Calculated properties

| Formula | Symmetry | System | Theory | Remark | Result | experimental value |
|---|---|---|---|---|---|---|
| CaCuSb | P6_3/mmc, no. 194 | - | r2SCAN+rVV10 | - | ΔH_f -0.8 eV atom⁻¹ | - |
| RbB2F7 | Cm | - | r2SCAN+rVV10 | - | calculated density 2.63 g/cm³; decomposition energy (negative if stable) 22 meV per atom; cohesive energy 5.12 eV atom⁻¹ | - |
| As4Cd4Cs3 | Pmm2, no. 25 | - | DFT-r2SCAN | - | ΔH_f -0.4 eV atom⁻¹ | - |
| Ti3Te4 | P63/m | - | r2SCAN+rVV10 | - | plasma frequency maximized over polarization directions 1.94 eV; ω_p,max/ω_p,min 1.96 | - |
| BaPdSb | P-6m2, no. 187 | - | DFT-r2SCAN | - | ΔH_f -1.0 eV atom⁻¹ | - |
| AlGeNaO4 | I-4, no. 82 | - | DFT-r2SCAN | - | hydrostatic piezoelectric coefficient d_h 0.0 pC/N; maximum shear piezoelectric coefficient 28.4 pC/N; maximum thickness-shear mode (TSM) coupling k² 15.5 % | - |
| Na2Bi5 | P4/mbm | - | r2SCAN+rVV10 | - | magnetization M 0.0 μ_B/atom | - |
| Cs2TeSe3 | Cm | - | DFT-HSE06 | - | computed E_g^dir 2.12 eV | - |
| O3SnZr | R-3, no. 148 | - | r2SCAN+rVV10 | - | calculated density 4.97 g/cm³; cohesive energy 6.30 eV atom⁻¹ | - |
| As4BeCdSi2 | Pc, no. 7 | - | r2SCAN+rVV10 | - | ΔH_f -0.2 eV atom⁻¹ | - |
| CsF4Tl | P4/mmm, no. 123 | - | DFT-r2SCAN | - | magnetization M 0.0 μ_B/atom | - |
| ZrSiSe | P4/nmm | wavelength: 633, thickness: 10 | DFT-PBEsol | - | C* (CIE L*C*h) 1; solar absorptivity of a planar surface 51 %; VLT of a 10 nm film 26 %; width of the photon-energy range with indefinite permittivity 0.00 eV | - |
| Ga2LiNaTe4 | C2, no. 5 | - | DD-r2SCANH with spin-orbit coupling | - | computed electronic band gap 2.7 eV | - |
| BaTh2N2F4 | I4/mmm | temperature: 300 | Boltzmann equation in PET-MAD, on a structure that the potential relaxed and DFT didn't | - | MLIP-BTE ⟨κ_lat⟩ at 300 K 3.94 W m-1 K-1; MLIP-BTE lattice thermal conductivity κ_L in the best-conducting direction at 300 K 5.16 W m-1 K-1; Boltzmann-transport lattice thermal conductivity κ_l along the poorest-conducting direction at 300 K from a machine-learned force field 1.50 W m-1 K-1; ratio of κ_L along the most conductive direction to that along the least conductive at 300 K (Boltzmann transport, ML interatomic potential) 3.44; isotopically pure mean κ_L at 300 K (MLIP, BTE) 3.94 W m-1 K-1; mean relative phonon linewidth at 300 K (BTE, machine-learning potential) 3.9 % | - |
| CCaI3NS | Pmn2_1, no. 31 | - | r2SCAN+rVV10 | without LO-TO splitting | ω_max(Γ) 2186 cm^-1 | - |
| BiClO2Pb | I4mm, no. 107 | - | HSE06 with spin-orbit coupling | - | valley splitting energy at the top of the valence band with the HSE06 hybrid functional 1 meV | - |
| Li2N2Zr | P-3m1, no. 164 | - | DFT-r2SCAN | - | ε_∞ 6.81; lowest optic-mode frequency ω_opt,min 199 cm^-1; wavenumber of the highest vibrational mode at the Brillouin zone center with TO–LO splitting 693 cm^-1; largest principal refractive index 2.78; max. principal BEC of Zr 6.17 e | - |
| Ge4Mo3Sc2 | Pnma, no. 62 | - | DFT-r2SCAN | - | ΔH_f -0.6 eV atom⁻¹ | - |
| NdPaO4 | P4/mmm | - | DFT-r2SCAN | - | ΔH_f -3.9 eV atom⁻¹ | - |
| NaAuTe | Cmcm | - | DFT-r2SCAN | - | ΔH_f -0.6 eV atom⁻¹ | - |
| α-BLi3N2 | - | - | DFT-r2SCAN | without LO-TO splitting | ω_max(Γ) 1724 cm^-1 | - |
| KP3Zn4 | R-3m, no. 166 | - | DFT-r2SCAN | - | atomic volume 20 Å3/atom | volume 20.19 Å³/atom (200 K, diffraction) |
| AuPtSn2 | P-3m1, no. 164 | - | DFT-r2SCAN | - | calculated density 12.16 g/cm³; decomposition energy (negative if stable) 12 meV per atom; cohesive energy 4.26 eV atom⁻¹; total density of states (TDOS) at E_F 0.45 per eV per atom | - |
| LiAlH4 | I-4 | - | DFT-HSE06 | - | computed E_g^dir 6.97 eV | - |
| AgI | Fm-3m, no. 225 | - | DFT-r2SCAN | - | static dielectric constant κ 18 | AgI (zinc blende, F-43m): static permittivity 7 |
| Cs2PoSe3 | Cm, no. 8 | - | DFT-HSE06 | - | computed electronic band gap 2.2 eV | - |
| Hf3Si2 | P4/mbm, no. 127 | - | DFT-r2SCAN | - | width of the photon-energy range with indefinite permittivity 0.00 eV; C* (CIE L*C*h) 4; color coordinate L* 75; a* 0.00; b* 4; lowest principal plasma energy 3.32 eV | - |
| CoNb4P | P4/mcc, no. 124 | - | DFT-r2SCAN | - | atomic volume 16 Å3/atom | volume 15.58 Å³/atom (diffraction) |
| AlBaSi | P-6m2, no. 187 | - | DFT-r2SCAN | - | atomic volume 28 Å3/atom | - |
| GaI4Na | I-4, no. 82 | - | r2SCAN+rVV10 | - | magnetization M 0.0 μ_B/atom | - |
| AlBrSe | Pmn2_1, no. 31 | - | DFT-HSE06 | - | computed E_g^dir 4.08 eV | - |
| BeGeO4Pb | I-4, no. 82 | - | HSE06, of the electrons alone, at long wavelengths | - | index of refraction 1.927; birefringence 0.040 | - |